DFT results

compound	space group	system	expt.	theory	remark	result
rutile titania	-	+1.5% (100) biaxial strain, out-of-plane dimension fixed	-	GFN1-xTB (tight binding)	-	strain-induced change in total energy 4.533 meV atom⁻¹; ⟨σ_∥⟩ (tension positive) 5.094 GPa
MgGaSe2I	P2/m	-	-	PET-OMat-S+D3(BJ) (machine-learned potential)	-	formation enthalpy -0.62 eV per atom
TiPtSe2Te2	P-3m1	at 4 GPa	-	rev-vdW-DF2	-	total magnetic moment per atom 0.04 μB per atom
indium monosulfide (InS)	-	free-standing 2D crystal, +1.5% in-plane uniaxial strain perpendicular to the shortest lattice vector	-	PET-OMAD-S (machine-learned potential)	-	lowest zone-center optical phonon frequency (negative if imaginary) 39.08 1/cm
silicon carbide (SiC)	P63/mmc	-	-	r2SCAN	-	electronic density of states near the Fermi level (within about 0.2 eV) 0.072 states/eV per atom; total energy with respect to the P3m1 structure 860.5 meV atom⁻¹
gallium antimonide (GaSb)	-	free-standing 2D crystal, same cell size and shape as AlSb	-	LDA (VWN)	doubtful	electronic density of states near the Fermi level (within about 0.2 eV) 0.426 states/eV per atom
defect chalcopyrite cadmium thioaluminate	-	+1% isotropic strain within the (110) plane	unstrained CdAl2S4 (I-4): volume = 22.82 Å³/atom (diffraction)	rev-vdW-DF2	-	atomic volume 22.8 A^3/atom
MoVP2Br2	P-6m2	-	-	LAK	doubtful: it includes the strain energy of another functional's geometry	formation enthalpy -0.14 eV per atom